| Crystal | Symmetry | Case | measured | Method | Remark | Theoretical band gap [eV] |
|---|---|---|---|---|---|---|
| NiPd2CuSn4 intermetallic | C2/m | -1.2% strain applied along the [001] axis | - | HSE06 | - | 0.00 |
| Cs2AgBiCl6 double perovskite | Fm-3m | - | band gap 2.77 eV (cubic double perovskite, powder, optical absorption) | HSE06 | - | 2.94 |
| Lu2Pt3PdGa2 intermetallic | P3m1 | - | - | HSE06 | - | 0.00 |
| MgIn2Se2Te2 | C2 | -3.6% (001) biaxial strain, out-of-plane dimension fixed | - | evGW0@r2SCAN | - | 2.20 |
| CsBrCl6 | C2/m | - | - | HSE06 | - | 2.91 |
| titanium tantalum vanadium nitride Ti2TaVN2 | P4mm | biaxially strained by -0.5% in the (100) plane | - | PBEsol | - | 0.00 |
| lanthanum indium tungsten oxide LaInWO6 | P312 | - | - | DD-RSH-CAM | - | 5.14 |
| Ag2ZnSnS3Te | Cm | ordering with Cm symmetry, 67% of pairs unlike | - | HSE06 | - | 0.74 |
| Cu4S3Se | P-4m2 | - | - | HSE06 | - | 0.00 |
| strontium magnesium telluride Sr2MgTe3 | P-3m1 | ordering with P3m1 symmetry, 33% of pairs unlike | - | WC | - | 1.64 |
| yttrium scandium nitride YScN2 | C2/m | -3% strain applied along the [010] axis | - | HSE06 | - | 0.88 |
| RhCuSn3 intermetallic | I4mm | - | - | r²SCAN | - | 0.00 |
| Pt2S3 | R-3m | at 3 GPa | - | rev-vdW-DF2 | - | 0.00 |
| Hf2NbC2N | Imm2 | - | - | HSE06 | - | 0.00 |
| TiSn3S7Te | P3m1 | +1.2% strain applied along the [11-20] axis | - | rev-vdW-DF2 | - | 0.00 |
| C6H16O4P2 | P-1 | at 4 GPa | - | HSE06+D3 | - | 4.46 |
| HgSb2SeSCl2 | Cm | biaxially strained by -2% in the (100) plane | - | DD-RSH-CAM | doubtful: the step to a band edge, which was taken from another method's bands, may not hold here | 1.69 |
| sodium niobium sulfide NaNbS2 | P-6m2 | biaxially strained by -2% in the (0001) plane | - | r2SCAN+D3(BJ) | - | 0.77 |
| In3Al2N2As3 | R3m | cell parameters taken from In3Al2N2P3 | - | HSE06 | - | 0.00 |
| NaInO2 | R-3m | -2.4% uniaxial strain along [1-100] | unstrained NaInO2 (rhombohedral delafossite, R-3m): band gap 3.9 eV (powder, diffuse reflectance spectroscopy) | HSE06 | - | 3.60 |
| C13H16Ru | P212121 | - | - | r²SCAN | - | 3.42 |
| C18H14O2Se2 | P-1 | biaxially strained by +1.5% in the (001) plane | - | rVV10 | - | 0.65 |
| calcium europium iron silicide CaEuFe4Si4 | Cmmm | - | - | HSE06 | - | 0.00 |
| L10 AuCu | - | +0.8% strain applied along the [110] axis | - | rev-vdW-DF2 | - | 0.00 |
| C6H10INO2 | P-1 | - | - | DD-r2SCANH | - | 6.66 |
| IrCo2Pd2 intermetallic | P4/n | - | - | r²SCAN | - | 0.00 |
| niobium molybdenum boride NbMoB2 | Amm2 | - | - | LDA | - | 0.00 |
| ZrNb3C2P2 | P3m1 | - | - | HSE06 | - | 0.00 |
| TeAsI | P21/m | - | - | SCAN | - | 0.98 |
| Si5Ge4Sn | Imm2 | +2.4% strain applied along the [001] axis | - | HSEsol | - | 0.63 |
| Mg4La4N4SO3 | Cm | biaxially strained by +4.5% in the (001) plane | - | r²SCAN | - | 0.96 |
| Cu2Al5 intermetallic | R-3m | biaxially strained by +1.6% in the (0001) plane | - | SCAN+rVV10 | - | 0.00 |